DFT results

PdCu2Ag (space group P4/mmm, tetragonal) by r2SCAN (remark: without LO-TO splitting) → highest-frequency Γ mode without LO–TO splitting 218 cm^-1
BaZrSi2O7 (space group C2, monoclinic) by PBEsol → low-frequency dielectric constant 13.6
B3N2P (space group Imm2, orthorhombic), biaxially strained by +1.2% in the (100) plane by r²SCANh → computed VBM–CBM gap 1.33 eV
CsRbKIrBr6 (space group F-43m) by MS-PBEl (remark: doubtful: the cell and its end members may not have kept one structure) → formation energy referenced to the Fm-3m phases of Cs2KIrBr6 and Rb2KIrBr6 0.473 meV/atom
HfN2O6F2 (space group P-3m1, trigonal) by HSE06+D3 (remark: doubtful: two programs disagree under rVV10) → cell length c 5.984 Å
HfCo3B (space group Pm-3m, cubic) by HSE06 → formation energy from the elements -0.11 eV atom⁻¹
rock-salt BaTe (space group Fm-3m, cubic) by PET-OMAD-S (machine-learned potential) → volume per atom 41.9 Å³ per atom [lab value: volume = 42.62 Å³/atom (diffraction)]
AgTlGeF6 (space group P312, trigonal), biaxially strained by -4.5% in the (0001) plane, cell otherwise fixed by HSE06 → computed VBM–CBM gap 4.83 eV
CaTaN2 (space group R-3m) by PET-OMat-S (machine-learned potential) → lowest optical phonon frequency at Γ (imaginary shown as negative) 154.0 cm^-1
YScC (space group P2/m, monoclinic), uniaxial [010] strain of +0.8% by r2SCAN → lowest optical phonon frequency at Γ (imaginary shown as negative) 122.6 cm^-1
HgI2Cl (space group P1, triclinic) by r²SCAN+D3(BJ) → m_e* 0.88 m_0
HfNb5 (space group Cmmm, orthorhombic), at 7.5 gigapascals by BEEF-vdW → D(E) averaged from about 0.2 eV below to about 0.2 eV above E_F 1.451 states/eV per atom